First-principles data

Compound; Space group; System; Functional; Remark; Result; experiment
ThCr2Si2-type BaRh2As2; I4/mmm; +2% uniaxial strain along [001]; MS2; -; computed VBM–CBM gap 0.00 eV; -
C6H6In2F2Se4; P-1, No. 2; under 1 GPa; r2SCAN+D3(BJ); -; computed minimum direct band gap 3.109 eV; -
Ag2CrO2; P-3m1, No. 164; spin-parallel state; DFT-LDA; -; volume per atom 12.3 A^3/atom; -
B2 WMo; Pm-3m; +2% biaxial strain in the (001) plane; TPSS; -; volume per atom 16.1 A^3/atom; -
ordered Ga0.5Al0.5Ni; Fm-3m, No. 225; -; r2SCAN meta-GGA; -; volume per atom 11.8 A^3/atom; -
TaTiSi3C5; Cm, No. 8; uniaxial strain ε = +2% along [001]; DFT (PBEsol); -; "density of states within about 0.2 eV of the Fermi energy 0.175 states/eV per atom; ΔE vs. the undeformed cell 4.606 meV atom⁻¹; σ (uniaxial, tension positive) 6.680 GPa"; -
V3CrC4; P4/mmm; -; HSEsol; -; "density of states within about 0.2 eV of the Fermi energy 0.434 states/eV per atom; G_H 251.9 GPa; E_VRH 615.7 GPa; C11 707.8 GPa; C12 230.1 GPa; C13 166.8 GPa"; -
MnCo2Pd8; C2/m, No. 12; -; PBEsol+DMFT; -; "max. long-lived d moment (PM state) 4.092 μB; largest instantaneous d-shell moment m_inst 4.171 μB"; -
C18H8N4O2; P21/c, No. 14; under 4 GPa; rVV10; -; volume per atom 8.4 A^3/atom; C18H8N4O2 (P21/c) at ambient pressure: volume 10.16 Å³/atom (296 K, diffraction)
PtN2; Pa-3; -; DFT (PBEsol); -; volume per atom 9.2 A^3/atom; -
C3ClN; P21/m; at 4.5 GPa; DSH; -; computed VBM–CBM gap 5.46 eV; -
MoCoNi2; P4/mmm, No. 123; -; PBEsol+DMFT; -; computed VBM–CBM gap 0.00 eV; -
phenacite-type Ge3N4; -; under biaxial strain of +2% in the (11-20) plane; DFT (PBEsol); -; conduction-band effective mass 0.24 m0; -
ordered Hg0.5Zn0.5S0.75Te0.25; R3m, No. 160; under biaxial strain of -0.5% in the (11-20) plane; SOGGA; -; "ΔE vs. the undeformed cell 0.292 meV atom⁻¹; average in-plane stress (σ_xx + σ_yy)/2 (tensile > 0) -0.400 GPa"; -
Nb2AlC; P63/mmc; on the lattice of Zr2AlC; optB86b-vdW; -; density of states within about 0.2 eV of the Fermi energy 0.502 states/eV per atom; -
O; C2/m, No. 12; under 6 GPa; RS-DDH; -; computed minimum direct band gap 1.923 eV; -
SrMoO3; I4/mcm, No. 140; -; vdW-DF2; -; "589 nm reflectivity 59.40 %; index of refraction at 589 nm 0.207; Im(ñ) at 589 nm 0.763; index of refraction at 193 nm 2.143; Im(ñ) at 193 nm 0.757"; -
MgPbSnTe3; P3m1, No. 156; -; BEEF-vdW; -; volume per atom 32.6 A^3/atom; -
Kr; Fm-3m, No. 225; under 3 GPa; rVV10; -; volume per atom 33.2 A^3/atom; -
face-centered cubic Ar; -; -; HSE12; -; computed minimum direct band gap 10.81 eV; band gap 14.15 eV (fcc)
MoGa12; Im-3, No. 204; -; DFT (PBEsol); -; bulk modulus B 84 GPa; -
PdRuF6; P3; -; SevenNet-0 (machine-learned potential); -; "G_H 15.34 GPa; E_VRH 36.19 GPa; largest normal-mode wavenumber at the simulation cell's Brillouin-zone center 532.0 cm^-1; E − E(R-3 ordering) 32.69 meV atom⁻¹; ν (Hill average) 0.179; polycrystalline P-wave velocity 2.898 km s⁻¹"; -
Heusler InMnAu2; -; -; HSE06 hybrid DFT; -; "density of states within about 0.2 eV of the Fermi energy 0.262 states/eV per atom; spin polarization near E_F -25.21 %; maximum spin magnetic moment on a single atom 4.335 μB"; -
Sc4Ag2CuAl; R-3m, No. 166; -; HSE03; doubtful: differences from other cells or methods may come from unequal k-meshes, smearings or other settings; C44 36.93 GPa; -